DFT results

Within DFT (r2SCAN), the (210) surface of Mg6NiO8 (Fm-3m) (no spin) (remark: may be polar) is found to have a γ_surf of 1.9 J/m^2.

Within MPB, on r2SCAN with the gap of HSE06, SbSe₃Y (#62) is found to have a smallest centre-to-centre separation of a waveguide pair at λ = 1310 nm of 866 nm.

LaZnSnAs (I4/mmm) was studied in r2SCAN+rVV10, where its magnetization M equals 0.0 μB/atom.

Within B3LYP, of the electrons alone, at long wavelengths, Al₂C₅Li₂N₁₀Zn (#21) is found to have a Δn of 0.477 and a refr. index of 1.688.

Within hybrid DFT (HSE06), barium stannate (#194) is found to have an atomic volume of 15 Å^3/atom. In the lab, BaSnO3 (Pm-3m) shows a volume of 13.87 Å³/atom (diffraction).

Al₄InN₅ (#36) was studied in r2SCAN+rVV10, where its B_0 equals 197 GPa.

chalcopyrite beryllium silicon nitride (temperature: 300, bands: hse06, carriers: holes, doping: 19) was studied in derived from HSE06 and from r2SCAN's bands fitted to HSE06's (with spin-orbit coupling), where its computed band gap with SOC equals 4.86 eV.

COTi₂ (#166) was studied in DFT (r2SCAN), where its ρ_ph(300 K) along the best-conducting direction (r2SCAN) equals 11.82 micro-ohm cm, its maximum-to-minimum directional resistivity ratio from the r²SCAN functional equals 3.44, its r2SCAN electron-phonon resistivity at 77 K in the Ziman approximation equals 0.81 micro-ohm cm, its temperature coefficient of the phonon-limited resistivity at 300 K in r2SCAN equals 0.455 % per K, its Drude momentum relaxation time at T = 300 K calculated with r²SCAN equals 9.6 fs and its plasma energy ħω_p (r2SCAN) equals 5.74 eV.

PtZn₄ (#8) was studied in DFT (r2SCAN), where its magnetization M equals 0.0 μB/atom.

IrRh₂ (#141) was studied in DFT (r2SCAN), where its B_0 equals 314 GPa.

Within r2SCAN with the coupling to phonons, scandium monoselenide (#194) is found to have a γ (r2SCAN, with SOC correction if any) of 3.10 mJ/(mol K²).

Ge₃STe₅ (#9) was studied in DFT (r2SCAN), where its volumetric mass density equals 4.47 g/cm³, its energy relative to competing phases equals 20 meV per atom and its cohesive energy (E_coh) equals 2.96 eV/atom.